First-principles data

In$_{2}$PSb (P$\bar{4}$m2); PBEsol; lowest zone-center optical phonon frequency (negative if imaginary): 44.20 cm^-1
MoPt (P$\bar{6}$m2), -2% isotropic strain within the (0001) plane; MEAM (force field) (remark: without LO-TO splitting); highest phonon wavenumber at q = 0 (without LO–TO splitting): 321 cm^-1
Ni8GeSi7 (Pm); PBE; a-axis lattice constant: 5.233 Å; b lattice parameter: 3.356 Å; unit-cell edge length c: 11.30 Å; density ρ: 6.180 g/cm3; average nearest-neighbour interatomic distance: 2.296 Å; conventional unit cell angle β: 90.04 deg
LiTi$_{3}$O$_{4}$ (Cmmm), external pressure of 15 GPa; r²SCAN; calculated VBM–CBM gap: 0.00 eV
ZrTi2VSi4 (Pmmm); PET-OMat-S (machine-learned potential); polycrystalline shear modulus in the Voigt-Reuss-Hill approximation: 47.56 GPa; E$_{VRH}$: 127.1 GPa
Li$_{8}$SrCdB$_{4}$O$_{12}$ (P2/m); MACE-MPA-0 (machine-learned potential); K$_{0}$: 73 GPa
TiPdNi$_{2}$Si$_{4}$ (Pm); PBE; near-Fermi-level density of states (DOS, window half-width ≈ 0.2 eV): 0.560 states/eV per atom
Be (beryllium) (P6$_{3}$/mmc); AM05; calculated VBM–CBM gap: 0.00 eV; vs experiment: band gap = 0 eV (a metal, no gap)